According to WC, NaInGeS4 (I-4) has an electron effective mass m* of 0.39 m_0.
At the HSE06 level, NpBr3 (neptunium(III) bromide) (No. 176) (+2.4% (0001) biaxial strain) shows a calculated energy band gap of 3.31 eV.
According to PBEsol, Mn4Cu3Al (Immm) has a formation energy from the elements of 0.04 eV per atom.
At the r2SCAN+D3(BJ) level, ZrTaS2Te2 (No. 156) shows a unit-cell edge length a of 3.663 Å, a c-axis length of 12.77 Å, a density of 6.621 g/cm3, a nearest-neighbor distance averaged over all atoms of 2.627 Å, a minimum first-shell distance around S of 2.499 Å and a largest S–ligand distance in the first coordination shell of 2.532 Å.
At the r2SCAN level, Co3PtPd (No. 160) (FM ordering) shows a calculated energy band gap of 0.00 eV.
Experimentally, BaTiO3 (R3m) has a volume of 12.83 Å³/atom (diffraction). According to MACE-MPA-0 (machine-learned potential), rhombohedral barium titanium oxide has a cell volume per atom of 13.5 Å3/atom.
According to MACE-MPA-0+D3(BJ) (machine-learned potential), perovskite YGaO3 (No. 62) has a Hill shear modulus of 86.34 GPa, a Hill-averaged Young's modulus of 224.7 GPa, a Voigt-Reuss-Hill Poisson ratio ν_VRH of 0.301, a polycrystalline longitudinal sound velocity of 7.028 km/s, a shear sound speed (polycrystalline) of 3.749 km/s and a Debye temperature derived from elastic moduli of 557.8 K.
According to PET-OMat-S+D3(BJ) (machine-learned potential), Ba2MgMoO6 (P4/mmm) (P4/mmm order with 33% unlike pairs) has an energy difference ΔE with respect to the Fm-3m ordered configuration of 182.2 meV atom⁻¹.
At the r2SCAN level, Mg2CdZnS4 (No. 8) (P = 1.5 GPa) shows an electron effective mass m* of 0.22 m_0.
When Pb2CoTeO6 (P21/c) is measured, the ordered moment is 2.43 μB (for Co, at 5 K, by neutron diffraction, on a powder). According to HSE06, Pb2CoTeO6 (No. 148) (uniaxially strained by +3.6% along [0001], zero transverse strain) has a highest spin magnetic moment among all atomic sites of 2.758 μ_B, a strain energy per atom of 10.29 meV atom⁻¹ and a uniaxial stress (tension positive) of 6.873 GPa.
At the PBEsol level, Pb2Cd2SSe3 (No. 8) shows a cell volume per atom of 24.4 Å3/atom.
At the HSE06 level, CaAgBi (No. 129) (remark: doubtful: it includes the strain energy of another functional's geometry) shows a formation energy from the elements of -0.64 eV per atom.
According to PBEsol+DMFT, Fe5Pt4Ni4 (No. 87) has a maximum long-time d-shell magnetic moment in the paramagnetic phase of 2.404 μ_B and a maximum equal-time d-shell moment of 2.698 μ_B.
At the SevenNet-l3i5 (machine-learned potential) level, Hf2Mo3Fe (R-3m) shows a compression modulus of 179 GPa.
At the HSE06+D3 level, TiBr2Cl (Amm2) (-0.5% biaxial strain in the (100) plane) shows a largest Br–ligand distance in the first coordination shell of 2.595 Å and an ε⊥ (normal to the (100) plane) of 0.048 %.
According to GAM, YRu2GaC (No. 63) has a near-Fermi-level density of states (DOS, window half-width ≈ 0.2 eV) of 0.868 states/eV per atom.
According to PET-OMat-S (machine-learned potential), ZrPdCuIn (No. 216) has a cell volume per atom of 17.4 Å3/atom.
At the revTPSS level, SeOCl2 (No. 29) (remark: doubtful: it includes the strain energy of another functional's geometry) shows a formation energy from the elements of -0.44 eV per atom.
According to PBEsol, ZrMo5 (No. 65) has a Debye temperature derived from elastic moduli of 422.2 K.
At the BEEF-vdW level, Sc2Pd4ZnIn (No. 5) (remark: doubtful: it includes the strain energy of another functional's geometry) shows an energy difference ΔE with respect to the R-3m ordered configuration of -1.408 meV atom⁻¹.
According to rVV10, Al2TeSe4 (C2/m) has an electron effective mass m* of 0.24 m_0.
Experiment gives unstrained C5H13N3O3 (P-1) a volume of 9.02 Å³/atom (120 K, diffraction). At the HSE06+D3(BJ) level, C5H13N3O3 (No. 2) (-2% (001) biaxial strain) shows a cell volume per atom of 8.8 Å3/atom.
According to PET-OMat-S (machine-learned potential), Nb2Co3NiSi4 (No. 115) has a C44 of 88.67 GPa, a Voigt-Reuss-Hill Poisson ratio ν_VRH of 0.298, a polycrystalline longitudinal sound velocity of 6.788 km/s, a shear sound speed (polycrystalline) of 3.643 km/s and a Debye temperature derived from elastic moduli of 516.3 K.
At the rVV10 level, C6HF2N3O6 (No. 5) (remark: doubtful) shows a hole conductivity effective mass (directional harmonic mean) of 3.755 m_0.
At the LAK level, Zr3TiS8 (P-43m) (remark: doubtful) shows a hole conductivity effective mass (directional harmonic mean) of 0.914 m_0.
According to HSE06, MoRhCu4 (No. 216) has a near-Fermi-level density of states (DOS, window half-width ≈ 0.2 eV) of 0.529 states/eV per atom.
At the SCAN level, Cd3HgSe4 (No. 160) (remark: doubtful: the gap is so narrow that the bands may be inverted) shows an electron effective mass m* of 0.03 m_0.
At the PBEsol level, MgCdZnHgTe4 (No. 25) shows a cell volume per atom of 32.5 Å3/atom.
At the SevenNet-0 (machine-learned potential) level, Bi4GeSe3 (No. 13) (remark: doubtful: it relaxed to a cell whose proportions differ from the given one's by over 8%; without LO-TO splitting) shows a highest-frequency Γ mode without LO–TO splitting of 154 cm-1.
At the evGW0@PBEsol level, C8H4N2Se2 (No. 14) (in the C8H4N2S2 lattice) shows a calculated minimum vertical band gap of 4.811 eV.
At the r2SCAN-L level, Sc6AlSn (No. 123) (shear strain of +1.5% between the [001] and [100] directions) shows a near-Fermi-level density of states (DOS, window half-width ≈ 0.2 eV) of 1.775 states/eV per atom, a strain energy per atom of 0.823 meV atom⁻¹ and a shear stress of 0.778 GPa.
At the PBEsol level, La8IrRuZn6 (Cmmm) (at 3 GPa) shows a near-Fermi-level density of states (DOS, window half-width ≈ 0.4 eV) of 0.767 states/eV per atom.